Calculated properties

W2Ti2Si3Ge in Pmm2, +1% biaxial strain in the (010) plane / revPBE / atomic volume: 15.5 Å³ per atom
D022 Al₃Ta, at p = 8 GPa / EAM (force field) / atomic volume: 15.7 Å³ per atom; vs measured: Al3Ta (I4/mmm) at ambient pressure: volume = 15.75 Å³/atom (293 K, diffraction)
Co₃Fe₄Ni in #139, -2.4% equibiaxial strain in (100) / PET-OMat-S (machine-learned potential) / atomic volume: 11.1 Å³ per atom
half-Heusler CdCuSb / DFT-PBEsol / atomic volume: 20.4 Å³ per atom
ordered TiSi₀.₅Ge₀.₅ in #12, -1% equibiaxial strain in (001) / PET-MAD-S 1.6 (machine-learned potential) / atomic volume: 15.0 Å³ per atom
P₂S₃Sn₃ in #189 / DFT-PBEsol / atomic volume: 20.8 Å³ per atom
Ag₂O₂Pd in #71 / PET-MAD-S 1.6 (machine-learned potential) / atomic volume: 13.7 Å³ per atom; vs measured: volume = 13.56 Å³/atom (diffraction)
H₂ScV in #47 / DFT-PBEsol / atomic volume: 10.0 Å³ per atom
rock-salt TiN in Fm-3m, -1% uniaxial strain along [001] / GFN1-xTB (tight binding) / atomic volume: 9.2 Å³ per atom; vs measured: unstrained TiN (Fm-3m): volume = 9.51 Å³/atom (diffraction)
tetragonal Al₃Zr / SevenNet-l3i5 (machine-learned potential) / atomic volume: 17.5 Å³ per atom; vs measured: volume = 17.34 Å³/atom (diffraction)
Ca2N in R-3m, at 1.5 GPa / DFT-PBE / atomic volume: 23.1 Å³ per atom; vs measured: Ca2N (R-3m) at ambient pressure: volume = 24.02 Å³/atom (298 K, diffraction)
ordered Mg₀.₅Cd₀.₅Te in #122 / PBEsol+D3 / atomic volume: 32.6 Å³ per atom
InGa5As6 in P3m1 / DFT-PBEsol / atomic volume: 23.6 Å³ per atom
Ba2PbSnO6 in C2/m / MACE-MPA-0 (machine-learned potential) / atomic volume: 15.5 Å³ per atom
ordered GaTe₀.₂₅Se₀.₇₅ in #10, +1.5% equibiaxial strain in (001) / r2SCAN+D3(BJ) / atomic volume: 26.6 Å³ per atom
ordered Ba₀.₅Sr₀.₅HfO₃ in #123 / PET-OMat-S (machine-learned potential) / atomic volume: 14.5 Å³ per atom